First-principles data

Formula & Space group & Case & Method & Remark & Work function [eV] & experiment \\
\hline
Ti5TaRu6 & Immm & (001) surface, 13.0 Å film & HISS & - & 4.63 & - \\
(1 0 0) Ga$_2$Co surface & I4/mmm, No. 139 & film thickness 5.9 Å & WC & - & 4.42 & - \\
Pd2Al & Pnma & (001) surface, 7.8 Å film & DFT-LDA & - & 4.81 & - \\
(1 0 0) NiZr$_4$Ge surface & I422, No. 97 & film thickness 6.5 Å & r²SCAN & - & 2.96 & - \\
(1 0 0) Zn$_5$Au surface & P2$_1$/m, No. 11 & film thickness 7.7 Å & GGA-PBEsol & - & 4.44 & - \\
WNb$_2$S$_4$Se$_2$ & - & point defect $\mathrm{Sb_{Se}}$ in a sheet, 1 of 8 replaced & DFT-LDA & doubtful & 6.06 & - \\
Mo$_4$Nb & - & (010) slab, parent-cubic {110} orientation, thickness of about 9 Å, with replacement of the outermost molybdenum by tungsten & r²SCAN & - & 4.83 & - \\
(1 0 0) B$_5$As$_3$Sb$_2$ surface & C2, No. 5 & film thickness 3.9 Å & TM & doubtful & 4.66 & - \\
(1 1 0) PtRhW surface & I4mm, No. 107 & film thickness 3.9 Å & GGA-PBEsol & - & 5.04 & - \\
(0 1 0) ordered PbS$_{0.25}$Se$_{0.75}$ surface & C2/m, No. 12 & film thickness 10.7 Å & DFT-LDA & - & 4.58 & - \\
(1 0 0) AlAu$_8$Pd$_2$ surface & C2/m, No. 12 & film thickness 20.7 Å & GGA-PBEsol & - & 4.92 & - \\
(11$\bar{2}$0) Bi$_2$PtNi surface & P$\bar{3}$m1, No. 164 & film thickness 6.4 Å & r2SCAN+rVV10 & - & 4.55 & - \\
LaYO2 & R-3m & (11-20) surface, 13.4 Å film & r2SCAN+D3(BJ)-ATM & - & 2.31 & - \\
Sc2IrCo & Fm-3m & (110) surface, 11.1 Å film & BEEF-vdW & doubtful & 4.14 & - \\
(1 0 0) NiMoSrP$_2$ surface & I$\bar{4}$m2, No. 119 & film thickness 3.9 Å & TM & - & 4.02 & - \\
(1 0 1) Al$_4$Ag surface & I4/mmm, No. 139 & film thickness 5.7 Å & GGA-PBEsol & - & 4.23 & - \\
(1 1 0) alpha-FeSi$_2$ surface & - & film thickness 7.6 Å & GGA-PBEsol & - & 4.93 & FeSi2 (Cmce): work function 4.7 eV (film, ultraviolet photoelectron spectroscopy) \\
(1 1 0) Zn$_5$Cu$_4$Ag surface & P4/mmm, No. 123 & film thickness 6.0 Å & r2SCAN+D3(BJ)-ATM & - & 4.57 & - \\
(1 1 0) La$_2$MgCa surface & P4mm, No. 99 & film thickness 13.0 Å & r2SCAN+SOC & - & 2.85 & - \\
(1 0 0) NiCeSb$_2$ surface & P4/nmm, No. 129 & film thickness 13.0 Å & HSE & - & 4.02 & - \\
Pt2Pd8Sn & C2/m & (001) surface, 17.8 Å film & r2SCAN-L & - & 4.84 & - \\
Ta$_2$ZrHfSi$_2$ & - & (100) slab, slab thickness of about 8 Å & DFT-LDA & - & 4.38 & - \\
(1 1 0) Al$_5$Ga$_4$Zn surface & P2/m, No. 10 & film thickness 6.1 Å & GGA-PBEsol & - & 4.39 & - \\
(11$\bar{2}$0) In$_2$CuNi$_2$ surface & P3m1, No. 156 & film thickness 4.2 Å & DFT-LDA & - & 4.59 & - \\
(0 0 1) InMgSr$_3$ surface & Cmcm, No. 63 & film thickness 8.7 Å & GGA-PBEsol & - & 2.97 & - \\
(0 0 1) PtRu$_6$Ta$_5$ surface & Immm, No. 71 & film thickness 6.3 Å & GGA-PBEsol & - & 4.85 & - \\
(1 0 0) CuHf$_2$Ge$_2$ surface & C2/m, No. 12 & film thickness 8.9 Å & r2SCAN+SOC & - & 4.11 & - \\
(1 0 0) TaLaGe surface & P4/nmm, No. 129 & film thickness 8.1 Å & GGA-PBEsol & - & 3.37 & - \\
(1 0 0) GaNi$_8$Pt$_2$ surface & C2/m, No. 12 & film thickness 12.3 Å & HSEsol & - & 4.66 & - \\
Ni2Cu2Al3 & R3m & (11-20) surface, 4.0 Å film & r2SCAN+rVV10 & - & 4.47 & - \\
(0 0 1) Zn$_2$Fe surface & I4$_1$/amd, No. 141 & film thickness 5.4 Å & HSEsol & doubtful & 4.37 & - \\
(1 1 0) MoNb$_4$ surface & I4/m, No. 87 & film thickness 5.1 Å & HSE & - & 3.86 & - \\